| Crystal | Symmetry | Theory | Result | lab value |
|---|---|---|---|---|
| Ba<sub>2</sub>BeUS<sub>5</sub> (barium beryllium uranium sulfide) | No. 36 | HSE | calculated least direct gap 2.02 eV | - |
| Ca6AsN2Br3 | C2/m | HSE | calculated least direct gap 2.91 eV; calculated band gap with spin-orbit coupling 2.90 eV | - |
| Bi<sub>2</sub>MgO<sub>6</sub> (bismuth magnesium oxide) | No. 136 | GW (G0W0@HSE06) | calculated least direct gap 1.59 eV; quasiparticle weight at valence top 0.74; quasiparticle weight at conduction bottom 0.80; calculated band gap with spin-orbit coupling 1.63 eV; calculated least direct gap with spin-orbit coupling 1.63 eV | band gap = 1.66 eV (trirutile, powder, UV-Vis diffuse reflectance), optical gap = 1.8 eV (at an unstated temperature, on a degenerate n-type polycrystal) |
| LiCm<sub>5</sub>S<sub>8</sub> | No. 82 | HSE | calculated least direct gap 2.44 eV; calculated band gap with spin-orbit coupling 2.32 eV | - |